Crystal	Symmetry	Case	Theory	Remark	Result	expt.
Cr1 N3 Nb1 V1	I4mm, tetragonal	-	PBEsol	doubtful	density ρ 7.091 g/cm^3; mean NN distance 2.005 Å; lattice parameter a 2.988 Å; cell length c 12.48 Å; mean distance d_avg of the 6 nearest atoms from the V site 2.098 Å	-
Np1 Sn3	Pm-3m, cubic	-	PBEsol	-	density ρ 10.30 g/cm^3; mean NN distance 3.233 Å; lattice parameter a 4.573 Å; mean distance d_avg of the 12 nearest atoms from the Sn site 3.233 Å	a = 4.627 Å (diffraction)
Ga2 In3 N2 Sb3	C2, monoclinic	-	r²SCAN	-	density ρ 6.217 g/cm^3; mean NN distance 2.245 Å; lattice parameter a 12.66 Å; unit cell dimension b 5.779 Å; cell length c 8.881 Å; angle between the a and c axes of the conventional cell 133.8 degrees	-
LaIrPdSb2	P4/nmm	-	r²SCAN	-	density ρ 10.10 g/cm^3; mean NN distance 2.797 Å; lattice parameter a 4.633 Å; cell length c 10.44 Å; mean distance d_avg of the 5 nearest atoms from the Ir site 2.613 Å	-
Pt4 S4 Se6 Zr1	P3m1, trigonal	-	r2SCAN+D3(BJ)	-	density ρ 7.818 g/cm^3; mean NN distance 2.491 Å; lattice parameter a 3.668 Å; cell length c 26.87 Å; mean distance d_avg of the 6 nearest atoms from the Zr site 2.616 Å	-
C2 F3 N1	P21/c, monoclinic	external pressure of 1.5 GPa	r2SCAN+D3(BJ)	-	density ρ 2.080 g/cm^3; mean NN distance 1.268 Å; average distance from the F site to the atoms in its nearest-neighbour shell 1.329 Å	-
Al5 Nb1 Ni1 Ti1	P2, monoclinic	-	r²SCAN	-	density ρ 4.606 g/cm^3; mean NN distance 2.664 Å; lattice parameter a 4.938 Å; unit cell dimension b 5.379 Å; cell length c 4.989 Å; angle between the a and c axes of the conventional cell 114.5 degrees	-
ordered BeSnP1.5Sb0.5	C2, monoclinic	-	r²SCAN	-	density ρ 4.493 g/cm^3; mean NN distance 2.312 Å; lattice parameter a 12.44 Å; unit cell dimension b 5.585 Å; cell length c 5.571 Å; angle between the a and c axes of the conventional cell 116.1 degrees	-
Fe1 Mn1 Nb1 Sc1	P-43m, cubic	-	PBEsol	-	density ρ 7.263 g/cm^3; mean NN distance 2.591 Å; lattice parameter a 6.104 Å	-
MoPt2Cu	I4/mmm	-	r²SCAN	-	density ρ 15.88 g/cm^3; mean NN distance 2.712 Å; lattice parameter a 3.835 Å; cell length c 7.817 Å; mean distance d_avg of the 12 nearest atoms from the Pt site 2.729 Å	-
Pb2MgSbBi	Cmc21	-	PBEsol	-	density ρ 8.399 g/cm^3; mean NN distance 3.040 Å; lattice parameter a 4.791 Å; unit cell dimension b 17.64 Å; cell length c 7.198 Å; average distance from the Pb site to the atoms in its nearest-neighbour shell 3.571 Å	-
Au2 Hf1 K2 Te4	C222, orthorhombic	-	HSE06	-	density ρ 6.557 g/cm^3; mean NN distance 2.973 Å; lattice parameter a 6.160 Å; unit cell dimension b 15.07 Å; cell length c 6.336 Å; mean distance d_avg of the 4 nearest atoms from the Hf site 2.727 Å	-
Ag9 Au1	Pmmm, orthorhombic	-	r²SCAN	-	density ρ 11.20 g/cm^3; mean NN distance 2.888 Å; mean distance d_avg of the 12 nearest atoms from the Au site 2.909 Å	-
ordered Cd0.2Hg0.6Mg0.2Se	C2221, orthorhombic	-	HSE06	-	density ρ 6.547 g/cm^3; mean NN distance 2.626 Å; lattice parameter a 6.133 Å; unit cell dimension b 30.57 Å; cell length c 6.134 Å	-
ordered SrCuCrTe0.5S2.5	Pm, monoclinic	-	r²SCAN	-	density ρ 4.634 g/cm^3; mean NN distance 2.496 Å; lattice parameter a 8.064 Å; unit cell dimension b 3.817 Å; cell length c 8.426 Å; angle between the a and c axes of the conventional cell 106.4 degrees	-
Al1 Ca1 Pt2	P4/mmm, tetragonal	-	r²SCAN	-	density ρ 11.14 g/cm^3; mean NN distance 2.717 Å; lattice parameter a 3.024 Å; cell length c 7.452 Å; mean distance d_avg of the 12 nearest atoms from the Ca site 3.063 Å	-